First-principles data

Formula & Symmetry & Theory & Result & experiment \\
\hline
BaYAgF6 & P-31c & r²SCAN shifted to the HSE06 gap & refractive index perpendicular to the c axis at 589 nm 1.48; refractive index along the c axis at 589 nm 1.47 & - \\
BaRhAsO6 & P312 & r²SCAN & bulk modulus B_0 107 GPa & - \\
Li2MnO2 & P-3m1 & r²SCAN+U & cell volume per atom 9.2 Å3/atom & volume 9.38 Å³/atom (diffraction) \\
TaMnAl2 & P4mm & r²SCAN & reflectivity (450 nm) 56 %; reflectivity (550 nm) 53 %; reflectivity (633 nm) 52 %; reflectivity (650 nm) 52 % & - \\
CsWF6 & C2/c & r²SCAN+U & hole mass m_h at 10 degrees from [10−1] 42 m_e & - \\
Ca5ZnGa2 & I4/mcm & r²SCAN & closest Ga–Ga contact distance 2.54 angstrom; nearest-neighbour Ca–Ga distance 3.15 angstrom; nearest-neighbour Ca–Zn distance 3.36 angstrom & - \\
PbSe & P63mc & r²SCAN+rVV10 & valence-band separation E_v1 − E_v2 1.43 eV & - \\
Tl2BaNb2O7 & C2/m & r²SCAN+rVV10 & electric field gradient (EFG) V_zz at thallium nuclei -10.3 ×10²¹ V/m²; η_Q(Tl) 0.32; electric field gradient (EFG) V_zz at barium nuclei 2.67 ×10²¹ V/m²; η_Q(Ba) 0.09; magnitude of e²qQ/h at the Ba site 15.2 MHz; frequency of the uppermost Ba NQR line 7.63 MHz & - \\
MnCoPtAl & F-43m & r²SCAN & J_s 1.10 T; spin polarisation P(E_F) 74 % & - \\
AgCrTiS4 & P2 & r²SCAN & electron DOS mass m_de 6.0 m_e; conduction band effective density of states N_c at 300 K 3.7e+20 per cm³; energy of the next same-spin conduction band above the lowest conduction band 0.00 eV; hole effective mass m_h* 0.42 m_e; hole density-of-states effective mass 0.48 m_e; effective density of states for holes at T = 300 K 8.4e+18 per cm³ & - \\
CaC6 & R-3m & r²SCAN & real part of the dielectric function at 633 nm -7.8; Im(ε) at 633 nm 2.4 & - \\
SrTeO3 & P21/c & r²SCAN & band-gap shift per unit pressure -25.3 meV/GPa; computed dE_g/d ln V 1.17 eV; computed V(∂E_g^dir/∂V) 1.66 eV; incompressibility K 46.4 GPa & - \\